BaNiZn2 (R3m, No. 160) by r2SCAN+SOC => volume 22.5 Å³/atom
C3Ta2V (P-3m1, No. 164) by PET-OMAD-S (machine-learned potential) => lowest optical phonon at the zone centre (negative if imaginary) 100.6 cm⁻¹
In8PbSn (C2/m, No. 12), (010) biaxial strain, ε = -2.4% by r2SCAN+SOC => calculated band gap 0.00 eV
CN2Ta2Zr (P3m1, No. 156) by OFR2 => energy of formation -1.19 eV/atom
Li (Im-3m) by DFT-PBEsol => electron-phonon coupling constant λ 0.466, electrons' mean free path at 300 K 11.26 nm; vs experiment: Li (phase not stated): electron–phonon coupling constant 0.4 (recommended thermodynamic lambda)
CoGeZr2 (P21/m, No. 11) by DFT-PBEsol (remark: without LO-TO splitting) => top optical phonon 242 cm-1
ordered Ga0.5Al0.5N (R-3m, No. 166), +4.5% [0001]/[1-100] shear strain by PBEsol on HSE06 bands with spin–orbit coupling => electron mobility at 300 K (mean over directions) 468.6 cm²/(V s), hole mobility at 300 K (mean over directions) 46.06 cm²/(V s); vs experiment: Ga0.5Al0.5N (alloy, P63mc): electron mobility 74 cm²/(V s) (film, 4.4e+18 carriers per cm³, n-type, Si-In co-doped); Ga0.5Al0.5N (alloy, wurtzite, P63mc): hole mobility 2.7 cm²/(V s) (film, 2.2e+17 carriers per cm³, p-type, Mg-doped, on AlN/sapphire template)
CdZn3S4 (Amm2), -1.6% biaxial strain in the (001) plane by LAK => calculated smallest direct gap 2.643 eV; vs experiment: Cd0.25Zn0.75S (alloy, P63mc): band gap 3.2 eV (film, optical absorption)